formula	space group	case	method	volume [Å³ per atom]	measured
C14 TaCo2	P63/mmc	+2.4% biaxial strain in the (10-10) plane	PET-OMat-S (machine-learned potential)	13.0	unstrained TaCo2 (Fd-3m): volume = 12.59 Å³/atom (diffraction)
Rh$_{3}$Co$_{4}$Ru	#8	-	PET-OMat-S (machine-learned potential)	12.4	-